First-principles data

crystal & space group & case & theory & remark & result & experiment \\
\hline
antifluorite Na$_2$Se & - & under biaxial strain of +2% in the (110) plane, other dimensions fixed & PBEsol+SOC & - & hole effective mass (harmonic mean over directions) 0.731 m₀ & - \\
SnZnSeTe & Pm & -3% biaxial strain in the (001) plane & GGA-PBEsol & - & atomic volume 26.0 A^3/atom & - \\
CsRbI$_2$ & P$\bar{3}$m1, #164 & - & GGA-PBE & - & C$_{13}$ 6.48 GPa; C$_{33}$ 23.98 GPa; C$_{44}$ 5.94 GPa & - \\
RuCuAl$_2$ & Cmme, #67 & - & MACE-MPA-0 (machine-learned potential) & without LO-TO splitting & highest optical phonon frequency at Γ 462 1/cm & - \\
BiFeTe$_3$ & Pm$\bar{3}$m, #221 & - & PET-OMat-S (machine-learned potential) & without LO-TO splitting & highest optical phonon frequency at Γ 218 1/cm & - \\
Pb$_2$TiNbO$_6$ & P4/mmm, #123 & - & MS2 & - & D(E) averaged from about 0.2 eV below to about 0.2 eV above E$_F$ 0.248 states/eV per atom; spin polarisation near the Fermi level 26.02 %; max. atomic spin moment m$_s$ 0.390 μB & - \\
hcp Y & - & - & GGA-PBE & - & atomic volume 32.8 A^3/atom & volume 33.18 Å³/atom (diffraction) \\
K$_3$NbO$_8$ & I$\bar{4}$2m, #121 & -2% (110) biaxial strain & GGA-PBEsol & doubtful & hole effective mass (harmonic mean over directions) 3.428 m₀ & - \\
ScCoSi & Pnma, #62 & - & DFT-LDA & - & atomic volume 13.8 A^3/atom & - \\
BaSrTi$_2$O$_6$ & I4mm, #107 & under biaxial strain of +2.4% in the (001) plane, other dimensions fixed & r²SCAN & - & average nearest-neighbour interatomic distance 2.111 Å; shortest O–neighbor distance in the first coordination shell 1.859 Å; longest O bond length in the first coordination shell 2.128 Å & - \\
Li$_2$TaNbO$_6$ & R$\bar{3}$, #148 & - & GGA-PBEsol & - & atomic volume 10.6 A^3/atom & - \\
Cd$_2$Zn$_3$S$_5$ & R3m, #160 & +2.4% (0001) biaxial strain & GGA-PBE & - & effective mass of electrons 0.14 m₀ & - \\